DFT results

CdF2 (P3121) by r2SCAN meta-GGA => density 6.432 g/cm³, mean distance to the nearest neighbour 2.232 Å, lattice constant a 5.298 Å, lattice constant c 4.792 Å, shortest distance from Cd to another atom 2.232 Å; vs measured: CdF2 (Fm-3m): density 6.33 g/cm³ (298 K)
HfRu2N3 (P-3m1, no. 164) by DFT (PBEsol) => density of states within about 0.2 eV of the Fermi level 0.609 states/eV per atom
rock-salt RbBr (Fm-3m) by DFT (PBEsol) => static permittivity 5.3; vs measured: static permittivity 5 (rock salt)
Fe2SbPSe6, atomically thin sheet by DFT (PBE) (remark: doubtful) => work function 4.43 eV
TiMoO4F2 (Pmmm, no. 47), at 2 GPa by DFT (PBE) => volume 14.3 Å³/atom
RuMnAl2 (P4/mmm) by SevenNet-0 (machine-learned potential) (remark: without LO-TO splitting) => top optical phonon 267 cm-1
VMn2Si (Fm-3m, no. 225) by PET-OMat-S (machine-learned potential) => energy of formation -0.54 eV/atom
BaTiO3 (Amm2), -1.5% uniaxial strain along [001] by HSE06 hybrid DFT => calculated smallest direct gap 3.740 eV; vs measured: unstrained BaTiO3 (tetragonal, P4mm): smallest direct gap 3.13 eV (single crystal, 298 K, from k^2 extrapolation, optical absorption edge)
ScN (scandium nitride) (P6_3/mmc, no. 194), +1.5% biaxial strain in the (0001) plane, other dimensions held by DFT-LDA => mean distance to the nearest neighbour 2.145 Å, shortest distance from Sc to its first shell of neighbours 2.145 Å, longest distance from Sc to its first shell of neighbours 2.207 Å
β-Si3N4 (P63/m), +0.75% uniaxial strain along [0001] by DFT (PBE) => lattice constant a 7.650 Å, lattice constant c 2.947 Å, density 3.119 g/cm³, mean distance to the nearest neighbour 1.744 Å, shortest distance from N to its first shell of neighbours 1.742 Å, longest distance from N to its first shell of neighbours 1.754 Å; vs measured: unstrained Si3N4 (β, P63/m): a = 7.603, c = 2.909 Å, density 3.1 g/cm³ (ceramic, hot-pressed)
SrCaPI (Pmm2, no. 25) by DFT (PBEsol) => lattice constant a 4.674 Å, lattice constant b 4.772 Å, lattice constant c 7.401 Å, density 2.873 g/cm³, mean distance to the nearest neighbour 2.860 Å, shortest distance from I to its first shell of neighbours 3.207 Å
VN (vanadium nitride) (I4/mmm, no. 139), on the lattice of CrN by DFT (PBE) => mean distance to the nearest neighbour 2.058 Å, mean distance from the V site to its 6 nearest neighbours 2.068 Å
Cd7S4Se3 (R3m, no. 160) by PET-OMAD-S+D3(BJ) (machine-learned potential) => lowest optical phonon at the zone centre (negative if imaginary) 17.71 cm⁻¹
Y2CoAl8 (P4/mmm), at 15 GPa by DFT (PBE) => change in volume -12.40 %
KCuTiN2 (P-4m2, no. 115) by DFT (PBEsol) => energy of formation -0.67 eV/atom
NaAuSe (P4/nmm, no. 129) by r2SCAN+rVV10 => lowest optical phonon at the zone centre (negative if imaginary) -89.23 cm⁻¹
CdZnS2 (P-4m2, no. 115), P-4m2 order by Stillinger-Weber (force field) => volume 22.2 Å³/atom
YIn4N5 (I4/m, no. 87), -0.75% biaxial strain in the (001) plane by GFN1-xTB (tight binding) => energy relative to the unstrained cell 4.463 meV/atom, mean in-plane stress, positive in tension -13.36 GPa
HfZrSnS6 (P3m1, no. 156), +1% biaxial strain in the (0001) plane by HSE06@PBE => calculated band gap 1.77 eV
CdMnSe2 (Pm), +2% biaxial strain in the (100) plane by PET-OMat-S (machine-learned potential) => energy relative to the unstrained cell 5.147 meV/atom, mean in-plane stress, positive in tension 1.478 GPa
Al3B5N8 (P3m1, no. 156), at 1 GPa by r2SCAN+D3(BJ) => density of states within about 0.4 eV of the Fermi level 0.161 states/eV per atom
ZrSi4CGe4 (Imm2, no. 44) by MACE-MPA-0 (machine-learned potential) => energy of formation 0.10 eV/atom
Si (silicon) (Pm-3m, no. 221) by DFT-LDA => volume 15.6 Å³/atom; vs measured: Si (Fd-3m): volume 20.02 Å³/atom (300 K, diffraction)
Al4P3Sb (Cm, no. 8), +1.2% shear strain between [010] and [001] by WC => calculated band gap 0.61 eV